Calculated properties

Compound, Space group, Case, Functional, Remark, Result, measured
GaAl2BN4, I-42m, biaxially strained by -2% in the (001) plane, PBEsol, -, energy difference ΔE with respect to the unstrained lattice 8.895 meV per atom; mean biaxial stress (tension positive) -7.716 GPa, -
Fe3Al2Ge, P-3m1, -, PET-OMat-S (machine-learned potential), -, volume per atom 11.8 A^3/atom, -
RbLiCdO2, P3m1, -, PBEsol, doubtful, "ε_∞ (isotropic average) 4.253; n_avg (long-wavelength limit, mean over directions) 2.062", -
HfPt5, Cmmm, -, HSE06, -, lowest optical phonon frequency at Γ (imaginary shown as negative) 94.23 cm⁻¹, -
Sn5GeSi4C2, Cm, biaxially strained by -2% in the (001) plane, r²SCAN, -, longest Ge bond length in the first coordination shell 2.134 Å; ε_⊥ (normal to the (001) plane) 0.881 %, -
ZrNb3C4, Cmmm, -, MACE-MPA-0 (machine-learned potential), -, volume per atom 11.8 A^3/atom, -
LiInMn2Sn2, Imma, -, r²SCAN, -, volume per atom 21.5 A^3/atom, -
BaTa2O6, Pbam, -, HISS, without LO-TO splitting, top zone-centre optical mode 875 cm⁻¹, -
Zr2GeSnO8, I-4, -, PBEsol, -, volume per atom 10.9 A^3/atom, -
VClBr3, Pmn21, P = 4 GPa, r2SCAN+D3(BJ), -, maximum site-projected spin moment 0.978 μ_B, -
TiP-type MoC, -, P = 4 GPa, r²SCAN, -, lattice parameter a 2.901 Å; unit-cell parameter c 11.31 Å; D_calc 8.700 g cm⁻³; mean nearest-neighbour distance 2.185 Å; shortest C–neighbor distance in the first coordination shell 2.178 Å; longest C bond length in the first coordination shell 2.205 Å, "MoC (hexagonal) at ambient pressure: density = 8.8 g/cm³ (theoretical density, approximate); MoC (γ', TiAs type, P63/mmc) at ambient pressure: a = 2.932, c = 10.97 Å (298 K)"
Ti2NbAlC2, P63mc, -, r²SCAN, -, D_calc 5.147 g cm⁻³; mean nearest-neighbour distance 2.253 Å; lattice parameter a 3.090 Å; unit-cell parameter c 18.70 Å; average distance from the Nb site to its 3 nearest neighbors 2.150 Å, -
Li4CaP2, R-3m, -, PET-OMat-S+D3(BJ) (machine-learned potential), -, bulk modulus K 50 GPa, -
WMoAgAl9, P312, -, PBEsol, -, stiffness matrix element C33 258.9 GPa; stiffness matrix element C44 86.92 GPa; Voigt-Reuss-Hill Poisson ratio ν_VRH 0.330; polycrystalline longitudinal elastic wave velocity v_l 5.886 km s⁻¹; transverse wave speed c_T in a polycrystalline solid 2.967 km s⁻¹; Θ_D (elastic) 398.6 K, -
chalcopyrite GaAlN2, -, biaxially strained by -2.25% in the (001) plane, PET-OMat-S (machine-learned potential), -, energy difference ΔE with respect to the unstrained lattice 10.36 meV per atom; mean biaxial stress (tension positive) -6.772 GPa, -
CsNO3, R3m, -, MACE-MPA-0 (machine-learned potential), -, volume per atom 22.6 A^3/atom, CsNO3 (P31): volume = 18.00 Å³/atom (diffraction)